First-principles data

cubic Pr2Ni2O7 (Fd-3m) by r2SCAN → average volume per atom 12 Å3/atom
orthorhombic ScNb2GeC (Cmcm) by PBEsol → average volume per atom 15 Å3/atom
cubic LuY6SbSe7 (F-43m) by r2SCAN → average volume per atom 26 Å3/atom
tetragonal KNaTaWO6 (P4/mmm) by r2SCAN → average volume per atom 12 Å3/atom
Er3Si5 (P-62m) by r2SCAN+rVV10 → average volume per atom 19 Å3/atom
cubic Tl2TeCl6 (Fm-3m) by r2SCAN+rVV10 → average volume per atom 28 Å3/atom [measured: volume 28.68 Å³/atom (diffraction)]
orthorhombic ZnBeTe2 (Pna21) by r2SCAN+rVV10 → average volume per atom 25 Å3/atom
SrPd4Cu5Zn4 (I4/mcm) by r2SCAN → average volume per atom 15 Å3/atom
monoclinic Mo3Al2Ge4 (C2) by r2SCAN → average volume per atom 15 Å3/atom
monoclinic Na3MgBiSe (Cc) by r2SCAN+rVV10 → average volume per atom 28 Å3/atom
MgTi(BO3)2 (R-3) by r2SCAN → average volume per atom 9 Å3/atom
tetragonal ScNb13N (P4/mmm) by r2SCAN → average volume per atom 17 Å3/atom
ZnAl2GeN4 (I-42m) by HSE06 → average volume per atom 11 Å3/atom
cubic Rb3Ba4AgHf4Nb4O24 (P-43m) by r2SCAN → average volume per atom 14 Å3/atom
orthorhombic GdAuTi2O6 (Pmc21) by r2SCAN → average volume per atom 12 Å3/atom
hexagonal Ti3MoC4 (P63/mmc) by r2SCAN → average volume per atom 10 Å3/atom
tetragonal LiMg2AlSe4 (I-42m) by HSE06 → average volume per atom 25 Å3/atom
tetragonal Au2Sn2Si3P6 (I-42m) by r2SCAN+rVV10 → average volume per atom 20 Å3/atom
antifluorite diiridium phosphide by PBEsol → average volume per atom 14 Å3/atom [measured: volume 14.19 Å³/atom (diffraction)]
rhombohedral NbSi2AsP3 (R3m) by r2SCAN+rVV10 → average volume per atom 20 Å3/atom
zircon-type lutetium orthophosphate by r2SCAN → average volume per atom 12 Å3/atom [measured: volume 11.45 Å³/atom (diffraction)]
Sm6ReO12 (P21/c) by r2SCAN → average volume per atom 15 Å3/atom
hexagonal RbNaNb2Se4 (P63/mmc) by r2SCAN+rVV10 → average volume per atom 22 Å3/atom
Mo2CuGa2Al3 (P-4m2) by r2SCAN → average volume per atom 14 Å3/atom